Computed values

When DyMn<sub>2</sub>Ge (Pnma, No. 62) is calculated with DFT-PBE, the average volume per atom is 17.6 Å³ per atom.

We ran PBE+D3(BJ) on TaWMo<sub>2</sub>Se<sub>8</sub> (P-6m2, No. 187) (-1% biaxial strain in the (11-20) plane) and found that its calculated energy gap is 0.00 eV.

As measured, MnS (α, Fm-3m) has an ordered moment of 5 μB (for Mn, 4.2 K). When MnS (P63/mmc) is calculated with HSE03, the maximum local spin moment is 4.286 μB.

When Hf3Nb2N5 (R-3m) is calculated with PET-OMat-S (machine-learned potential), the bulk modulus K is 262 GPa.

In the lab, BPO4 (I-4) shows a bulk modulus of 56 GPa (powder, high-pressure X-ray diffraction). We ran PET-OMat-S (machine-learned potential) on cristobalite-type boron orthophosphate (on the lattice of BAsO4) and found that its bulk modulus K is 44 GPa.

When a 2D sheet of ordered In<sub>0.5</sub>Ga<sub>0.5</sub>Te is calculated with DFT (LDA), the calculated minimum direct band gap is 1.360 eV.

When BaMnS3 (P63/mmc) (spins alternating (0001) planes) is calculated with DFT-PBE, the length of lattice vector a is 6.732 angstrom, the c is 5.721 angstrom, the ρ<sub>calc</sub> is 4.267 g/cc and the nearest-neighbor distance averaged over all atoms is 2.547 angstrom.

When molybdenum monocarbide (MoC) (F-43m, No. 216) is calculated with DFT (LDA), the mean density of states in a window of roughly ±0.2 eV centred on E<sub>F</sub> is 0.584 states/eV per atom and the average band velocity magnitude at E<sub>F</sub> is 3.998 10⁵ m/s.

When manganese aluminum (MnAl) (Pm-3m, No. 221) (on the lattice of MnFe) is calculated with DFT (LDA), the nearest-neighbor distance averaged over all atoms is 2.374 angstrom and the ⟨d<sub>NN</sub>⟩ (Al site, 8-fold coordination) is 2.374 angstrom.

When Ni<sub>4</sub>PtSi<sub>3</sub> (R3, No. 146) is calculated with RPBE, the E<sub>form</sub> is -0.42 eV per atom.

We ran SCAN on ordered Ge<sub>0.25</sub>Si<sub>0.75</sub>O<sub>2</sub> (C2, No. 5) (-2.4% biaxial strain in the (001) plane) and found that its calculated minimum direct band gap is 5.462 eV.

We ran PET-OMat-S (machine-learned potential) on GdAgGe (P-62m, No. 189) (+1.6% biaxial strain in the (0001) plane, other dimensions held) and found that its strain energy E<sub>s</sub> is 5.152 meV/atom and its mean in-plane stress σ<sub>∥</sub> (positive = tensile) is 2.288 GPa.

When BaFeO<sub>3</sub> (Pm-3m, No. 221) (no spin) is calculated with DFT-PBEsol (remark: doubtful), the mean density of states in a window of roughly ±0.4 eV centred on E<sub>F</sub> is 1.185 states/eV per atom and the energy relative to the ferromagnetically initialized state is 924.3 meV per Fe atom.

When ordered Ba<sub>0.5</sub>Sr<sub>0.5</sub>ZrO<sub>3</sub> (Amm2, No. 38) is calculated with DFT (r2SCAN), the length of lattice vector a is 8.355 angstrom, the length of lattice vector b is 5.909 angstrom, the c is 5.910 angstrom, the ρ<sub>calc</sub> is 5.730 g/cc, the nearest-neighbor distance averaged over all atoms is 2.243 angstrom and the smallest separation between any zirconium atom and another atom is 2.062 angstrom.

When PbHgS<sub>2</sub> (R3m, No. 160) is calculated with DFT (LDA), the average volume per atom is 28.8 Å³ per atom.

When ordered In<sub>0.5</sub>GaAl<sub>0.5</sub>O<sub>3</sub> (Cm, No. 8) (+1.6% biaxial strain in the (001) plane) is calculated with DFT-PBE, the length of lattice vector a is 12.72 angstrom, the length of lattice vector b is 3.181 angstrom, the c is 6.008 angstrom, the ρ<sub>calc</sub> is 5.309 g/cc, the nearest-neighbor distance averaged over all atoms is 1.903 angstrom and the minimum first-shell coordination distance d<sub>min</sub> of Al is 1.839 angstrom.

When TiSiO4 (F-43m) is calculated with DFT-PBEsol, the bulk modulus K is 116 GPa.

When HoCr<sub>6</sub>Al<sub>6</sub> (Immm, No. 71) is calculated with DFT-PBE, the E<sub>form</sub> is -0.11 eV per atom.

As measured, BeTe (F-43m) has a smallest direct gap of 4.2 eV. When beryllium telluride (BeTe) (F-43m, No. 216) is calculated with PBE0@PBE, the calculated minimum direct band gap is 5.152 eV.

We ran DFT (LDA) on TiNbGe<sub>4</sub> (F222, No. 22) and found that its mean density of states in a window of roughly ±0.2 eV centred on E<sub>F</sub> is 0.347 states/eV per atom.

When In<sub>6</sub>Se<sub>7</sub> (P2<sub>1</sub>/m, No. 11) (+1.6% uniaxial strain along [010], other dimensions held) is calculated with DFT (r2SCAN), the nearest-neighbor distance averaged over all atoms is 2.730 angstrom, the minimum first-shell coordination distance d<sub>min</sub> of Se is 2.649 angstrom and the distance from Se to its farthest first-shell neighbor is 3.166 angstrom.

Experiment gives GeO2 (P42/mnm) an electronic permittivity of 4.4 (along c). Experiment gives GeO2 (hexagonal, P3121) a size of the birefringence of 0.04. Experiment gives GeO2 (quartz, P3121) a refractive index of 1.735. We ran DFT-PBEsol on GeO2 (I41/amd) and found that its minimum optical phonon frequency ω<sub>min</sub> at the Γ point (imaginary modes negative) is 191.8 cm^-1, its relative permittivity ε<sub>r</sub> (electronic contribution, averaged over directions) is 4.037, its mean long-wavelength refractive index is 2.009 and its optical birefringence (extraordinary minus ordinary) is 0.014.

We ran PW91 on sinoite (disilicon dinitride oxide) and found that its calculated minimum direct band gap is 5.108 eV.

When Cu<sub>4</sub>Ag<sub>2</sub>GaSn (Amm2, No. 38) (-1% biaxial strain in the (010) plane) is calculated with DFT-PBEsol, the calculated energy gap is 0.00 eV.

When SnCd<sub>2</sub>Se<sub>3</sub> (I4/mmm, No. 139) is calculated with PET-OMAD-S (machine-learned potential) (remark: without LO-TO splitting), the highest phonon wavenumber at q = 0 (without LO–TO splitting) is 157 cm^-1.

When PbGeSSe (R3m, No. 160) is calculated with MACE-MPA-0 (machine-learned potential), the polycrystalline shear modulus in the Voigt-Reuss-Hill approximation is 13.93 GPa, the VRH-averaged elastic modulus E is 36.19 GPa, the C11 is 69.22 GPa, the C12 is 22.13 GPa, the C13 is 21.31 GPa and the C33 is 28.69 GPa.

When Sr2HfGeO6 (Fm-3m) is calculated with DFT (r2SCAN) (remark: doubtful), the directionally averaged hole effective mass (harmonic mean) is 1.161 m_0.

When Ta<sub>6</sub>CN<sub>2</sub> (C2/m, No. 12) (-2.4% biaxial strain in the (001) plane) is calculated with DFT-PBEsol, the average volume per atom is 13.0 Å³ per atom.

When ordered Ga<sub>0.5</sub>Al<sub>0.5</sub>As<sub>0.5</sub>Sb<sub>0.5</sub> (P3m1, No. 156) (-2% biaxial strain in the (0001) plane) is calculated with DFT (LDA), the length of lattice vector a is 4.034 angstrom, the c is 6.851 angstrom, the ρ<sub>calc</sub> is 5.047 g/cc, the nearest-neighbor distance averaged over all atoms is 2.463 angstrom, the minimum first-shell coordination distance d<sub>min</sub> of Ga is 2.429 angstrom and the distance from Ga to its farthest first-shell neighbor is 2.539 angstrom.

When Pb2TiNbO6 (P4/mmm) (+4.5% shear strain between [100] and [001]) is calculated with DFT-PBEsol, the nearest-neighbor distance averaged over all atoms is 2.123 angstrom, the minimum first-shell coordination distance d<sub>min</sub> of Nb is 1.991 angstrom and the distance from Nb to its farthest first-shell neighbor is 2.004 angstrom.

We ran DFT (LDA) on HfZrNbN<sub>3</sub> (I4mm, No. 107) (remark: doubtful: the average over energy may be far from the value at the Fermi level itself, and can even change the other way) and found that its mean density of states in a window of roughly ±0.2 eV centred on E<sub>F</sub> is 0.323 states/eV per atom.

When TaW2MoS8 (P-6m2) is calculated with GFN1-xTB (tight binding), the average volume per atom is 17.1 Å³ per atom.